When LiZnN (lithium zinc nitride) (space group F-43m) is calculated with MACE-MPA-0 (machine-learned potential), the mean atomic volume is 9.8 A^3/atom. In the lab, LiZnN (F-43m) shows a volume of 9.67 Å³/atom (diffraction).